At the DFT-r2SCAN level, Ru3Sn7 [No. 229] shows an abs. cross section per particle volume (small sphere in water, 400–700 nm) of 9.1 μm²/μm³ and an abs. cross section per particle volume (small sphere in water, 700–1350 nm) of 7.3 μm²/μm³. At the DFT-r2SCAN level, tantalum diantimonide [No. 140] shows a theoretical bandgap of 0.00 eV. In the lab, TaSb2 (C2/m) shows a band gap of 0 eV (a metal, no gap). According to DFT-r2SCAN, Ba2GeO4 [Pnma] has a compression modulus of 63 GPa. At the r2SCAN+rVV10 level, Rb6O(AsO4)Cl [No. 216] shows an O 2p orbital occupancy per atom of 5.2, a VBM-referenced center of mass of the occupied O 2p partial DOS of -2.32 eV, a Cl 3p orbital occupancy per atom of 5.8 and a VBM-referenced center of mass of the occupied Cl 3p partial DOS of -3.08 eV. At the DFT-HSE06 level, K2Mn3(AsO4)3 [No. 15] shows a theoretical band gap in one spin channel of 4.08 eV. At the r2SCAN+rVV10 shifted to the HSE06 gap level, Ba3AlSe4Cl [No. 62] shows an E_onset (direct absorption, α = 1/μm) of 4.13 eV, a theoretical absorption onset relative to the band gap of 0.35 eV, an E_onset (direct absorption, α = 10/μm) of 4.47 eV, an optical absorption coefficient for vertical transitions at a wavelength of 589 nm of 0.00 per μm and a maximum theoretical PV efficiency for a 0.5-micrometer-thick absorber (direct absorption only) of 0.0 %. According to DFT-r2SCAN, Ba3Rh2O7 [No. 139] has a volume of 14.3 A^3/atom. At the DFT-r2SCAN level, Mg2Ag4In3 [No. 166] shows an Im ε_inter at ħω = 3 eV of 13 and an Im ε_inter at ħω = 5 eV of 2.0. At the r2SCAN+rVV10 level, C14H14N4O4Zn [Cc] shows a compression modulus of 15 GPa. According to r2SCAN+rVV10, Sn4SbSe3 [No. 139] has a mean atoms-in-molecules (AIM) charge on Sn of 0.78 e, a mean atoms-in-molecules (AIM) charge on Sb of -0.43 e and a mean atoms-in-molecules (AIM) charge on Se of -0.90 e. At the r2SCAN shifted to the HSE06 gap level, Zr2Ni2GaSb [No. 122] shows a theoretical absorption onset relative to the band gap of 0.14 eV, an E_onset (direct absorption, α = 10/μm) of 1.35 eV, an optical absorption coefficient for vertical transitions at a wavelength of 589 nm of 44 per μm and a maximum theoretical PV efficiency for a 0.5-micrometer-thick absorber (direct absorption only) of 20.7 %. According to DFT-r2SCAN, BaAu(HF2)F4 [No. 2] has a CBM effective mass of 4.90 mₑ. At the DFT-r2SCAN level, orthorhombic Gd2TiO5 shows a Gd 5d orbital occupancy per atom of 1.2, a VBM-referenced center of mass of the occupied Gd 5d partial DOS of -2.43 eV, a Gd 4f orbital occupancy per atom of 7.1, a VBM-referenced center of mass of the occupied Gd 4f partial DOS of -2.06 eV, a Ti 3d orbital occupancy per atom of 2.0 and a VBM-referenced center of mass of the occupied Ti 3d partial DOS of -3.01 eV. At the DFT-r2SCAN level, ScFe6Ge6 [Cmcm] shows a volume of 13.8 A^3/atom. In the lab, ScFe6Ge6 (P6/mmm) shows a volume of 13.66 Å³/atom (diffraction). According to DFT-r2SCAN, MnPd5Zn6 [No. 71] has a magnetic moment at the Mn site of 3.93 μ_B. At the DFT-r2SCAN level, ScZr2NiCu2Al3 [No. 38] shows an average Bader volume of Sc of 11.2 Å³, an average Bader volume of Zr of 15.2 Å³, an average Bader volume of Ni of 24.7 Å³, an average Bader volume of Cu of 22.9 Å³ and an average Bader volume of Al of 11.5 Å³. At the DFT-r2SCAN level, Hf3VMn8 [No. 8] shows an electric field gradient (EFG) Vzz at vanadium nuclei of -1.44 ×10²¹ V/m², a V quadrupolar asymmetry parameter ηQ of 0.94, a V quadrupolar coupling constant CQ (absolute value) of 1.81 MHz and a highest-frequency V NQR line of 0.351 MHz. According to r2SCAN+U, SrLaMo2O8 [No. 82] has a maximum local spin magnetic moment μ_spin within a sphere of 0.45 μ_B. At the DFT-r2SCAN level, Hf4SbAsP2 [No. 187] shows an electronic density of states N(EF) with SO coupling of 0.20 per eV per atom. At the DFT-r2SCAN level, LaPt3Sb [No. 107] shows a shear modulus of 38.4 GPa, a Young's modulus of elasticity of 105 GPa, a Poisson ratio of 0.37, a mass per unit volume of 13.4 g/cm³, a bulk modulus of 134 GPa and a universal anisotropy of 0.16. At the DFT-r2SCAN level, BaAgGe [Imm2] shows an Im ε_inter at ħω = 0.5 eV of 9.9, an Im ε_inter at ħω = 0.75 eV of 9.5, an Im ε_inter at ħω = 1 eV of 12, an Im ε_inter at ħω = 1.25 eV of 13, an Im ε_inter at ħω = 1.5 eV of 16 and an Im ε_inter at ħω = 2 eV of 21. According to DFT-r2SCAN, C10H13BiI2O2 [C2/c] has a bandgap (r2SCAN, SOC not included) of 3.05 eV. At the r2SCAN+rVV10 level, Ca6CuSb2 [No. 189] shows a Cu 3d orbital occupancy per atom of 9.8, an occupied Cu 3d band center relative to the Fermi level of -2.63 eV, a Sb 5s orbital occupancy per atom of 1.8, an occupied Sb 5s band center relative to the Fermi level of -9.39 eV, a Sb 5p orbital occupancy per atom of 5.0 and an occupied Sb 5p band center relative to the Fermi level of -2.55 eV. At the DFT-r2SCAN level, SrPtCu [No. 74] shows an electric field gradient (EFG) Vzz at strontium nuclei of -1.30 ×10²¹ V/m², a Sr quadrupolar asymmetry parameter ηQ of 0.72, a Sr quadrupolar coupling constant CQ (absolute value) of 9.57 MHz, a highest-frequency Sr NQR line of 1.53 MHz, an electric field gradient (EFG) Vzz at copper nuclei of -5.58 ×10²¹ V/m² and a Cu quadrupolar asymmetry parameter ηQ of 0.80.